{"formula": "TiVP2S6", "case": "ultrathin sheet, under an in-plane biaxial strain of +0.8%", "xc": "LDA", "net magnetic moment μ [Bohr magnetons per atom]": 0.1}
{"formula": "C14 ScFe2", "sg": "P63/mmc", "case": "FM spin arrangement", "xc": "r²SCAN", "net magnetic moment μ [Bohr magnetons per atom]": 1.0, "measured": "ScFe2 (P63/mmc): net moment 0.773 μB/atom (at 4 K, from magnetisation isotherms, on a powder)"}
{"formula": "manganese iodide MnI2", "sg": "C2/m", "case": "under uniaxial strain of +1.6% in the [010] direction", "xc": "rev-vdW-DF2", "net magnetic moment μ [Bohr magnetons per atom]": 0.0}
{"formula": "cerium cobalt zirconium oxide Ce2CoZrO6", "sg": "Fm-3m", "xc": "r²SCAN", "net magnetic moment μ [Bohr magnetons per atom]": 0.5}
{"formula": "SrB2VO6", "sg": "R-3", "xc": "r²SCAN", "net magnetic moment μ [Bohr magnetons per atom]": 0.1}
{"formula": "ruthenium niobium oxide RuNbO4", "sg": "Cmmm", "case": "ε_biax = +2% in the (001) plane", "xc": "GGA-PBE", "net magnetic moment μ [Bohr magnetons per atom]": 0.2}
{"formula": "Gd2O2Se", "sg": "P-3m1", "case": "under uniaxial strain of +0.75% in the [0001] direction", "xc": "GGA-PBEsol", "net magnetic moment μ [Bohr magnetons per atom]": 2.8}
{"formula": "manganese oxide MnO", "sg": "I-4m2", "case": "ε_biax = -1.5% in the (001) plane", "xc": "PBE+U", "net magnetic moment μ [Bohr magnetons per atom]": 0.0}
{"formula": "lanthanum manganese tin oxide La2MnSnO6", "sg": "C2/m", "case": "under uniaxial strain of -1% in the [100] direction", "xc": "GGA-PBEsol", "net magnetic moment μ [Bohr magnetons per atom]": 0.5}
{"formula": "Bi2RuFeO6", "sg": "R3", "case": "-0.8% biaxial strain in the (0001) plane", "xc": "GGA-PBE", "net magnetic moment μ [Bohr magnetons per atom]": 0.4}
{"formula": "CoAg", "sg": "Cmmm", "xc": "PW91", "net magnetic moment μ [Bohr magnetons per atom]": 0.8}
{"formula": "NiFe", "sg": "R-3m", "xc": "GGA-PBE", "net magnetic moment μ [Bohr magnetons per atom]": 1.6, "measured": "Fe0.5Ni0.5 (alloy, Fm-3m): saturation moment per atom 1.69 μB (experimental value quoted from Swartzendruber et al.)"}
{"formula": "Lu2FeCoC2", "sg": "Pmmm", "case": "+2.4% biaxial strain in the (100) plane, other dimensions held", "xc": "GGA-PBEsol", "net magnetic moment μ [Bohr magnetons per atom]": 0.3}
{"formula": "RbNiP3O9", "sg": "P-6c2", "xc": "PBE+U", "net magnetic moment μ [Bohr magnetons per atom]": 0.0}
{"formula": "PtNi4 intermetallic", "sg": "R-3m", "case": "ε_biax = +1% in the (0001) plane", "xc": "GGA-PBE", "net magnetic moment μ [Bohr magnetons per atom]": 0.6}
{"formula": "lithium nickel gallium chloride LiNiGaCl6", "sg": "P-31c", "case": "fixed LiPdGaCl6 cell", "xc": "r²SCAN", "net magnetic moment μ [Bohr magnetons per atom]": 0.2}
{"formula": "zirconium vanadium nitride Zr2VN", "sg": "P63/mmc", "xc": "RPBE", "net magnetic moment μ [Bohr magnetons per atom]": 0.4}
{"formula": "barium iron fluoride BaFe2F8", "sg": "I422", "xc": "r²SCAN", "net magnetic moment μ [Bohr magnetons per atom]": 0.0}
{"formula": "lithium manganese iron oxide LiMn3Fe2O8", "sg": "R3m", "xc": "revTPSS", "net magnetic moment μ [Bohr magnetons per atom]": 0.9}
{"formula": "FeCoNi2 intermetallic", "sg": "F-43m", "xc": "GGA-PBEsol", "net magnetic moment μ [Bohr magnetons per atom]": 1.4}
{"formula": "Fe2CoMn intermetallic", "sg": "R3m", "case": "ε_biax = -0.5% in the (0001) plane", "xc": "GGA-PBE", "remark": "doubtful", "net magnetic moment μ [Bohr magnetons per atom]": 0.9}
{"formula": "Mn2FeCo intermetallic", "sg": "Pmmm", "case": "ε_biax = +1% in the (001) plane", "xc": "GGA-PBE", "net magnetic moment μ [Bohr magnetons per atom]": 1.7}
{"formula": "lanthanum titanium bismuth oxide La2TiBiO6", "sg": "R3", "case": "pressure: 2 GPa", "xc": "GGA-PBEsol", "net magnetic moment μ [Bohr magnetons per atom]": 0.1}
{"formula": "Mn3Co3Sn2 intermetallic", "sg": "Amm2", "case": "-3% biaxial strain in (001), no Poisson relaxation", "xc": "r²SCAN", "net magnetic moment μ [Bohr magnetons per atom]": 2.0}